Within vdW-DF-cx, rutile-type IrO2 is found to have a V/N of 11 Å³ per atom. When it is measured, the volume is 10.68 Å³/atom (diffraction).
Within revPBE+D3, baddeleyite (ZrO2) is found to have a V/N of 12 Å³ per atom. As measured, it has a volume of 11.88 Å³/atom (diffraction).
Sm2Ti2O5S2 (I4/mmm) was studied in r2SCAN meta-GGA, where its V/N equals 15 Å³ per atom. In experiments on Sm2Ti2O5S2 (I4/mmm), the volume is 15.22 Å³/atom (diffraction).
Within rVV10, gillespite (BaFeSi4O10) is found to have a V/N of 15 Å³ per atom. Experimentally, it has a volume of 14.19 Å³/atom (diffraction).
Within r2SCAN+D4, phenacite-type Ge3N4 is found to have a V/N of 12 Å³ per atom.
KCu3S2 (C2/m) was studied in revTPSS, where its V/N equals 17 Å³ per atom. In the lab, KCu3S2 (C2/m) shows a volume of 18.23 Å³/atom (diffraction).
AlB2-type TiB2 (P6/mmm) was studied in HSEsol, where its V/N equals 8 Å³ per atom. Experiment gives TiB2 (P6/mmm) a volume of 8.59 Å³/atom (diffraction).
Ca2AlNbO6 (P21/c) was studied in GGA-PBEsol, where its V/N equals 11 Å³ per atom.
PbSiO3 (P2/c) was studied in r2SCAN meta-GGA, where its V/N equals 15 Å³ per atom. As measured, it has a volume of 14.79 Å³/atom (diffraction).
Cs2AgBiCl6 double perovskite was studied in HSE06 hybrid DFT, where its V/N equals 32 Å³ per atom. Experimentally, it has a volume of 31.43 Å³/atom (293 K, diffraction).
cubic Laves phase ScAl2 was studied in revTPSS, where its V/N equals 18 Å³ per atom.
AuGa2 (Fm-3m) was studied in rev-vdW-DF2, where its V/N equals 20 Å³ per atom. Measurements on it find a volume of 18.57 Å³/atom (diffraction).
Within PBE+U, CoF2 (P42/mnm) is found to have a V/N of 12 Å³ per atom. As measured, it has a volume of 11.68 Å³/atom (diffraction).
Within LAK, CsCl-type YAg is found to have a V/N of 26 Å³ per atom. As measured, it has a volume of 23.52 Å³/atom (diffraction).
Ca2Ta2O7 (C2) was studied in B3LYP, where its V/N equals 13 Å³ per atom. Experiment gives Ca2Ta2O7 (Fd-3m) a volume of 12.67 Å³/atom (diffraction).
B1 CrN was studied in MS2, where its V/N equals 9 Å³ per atom. Measurements on it find a volume of 8.92 Å³/atom (diffraction).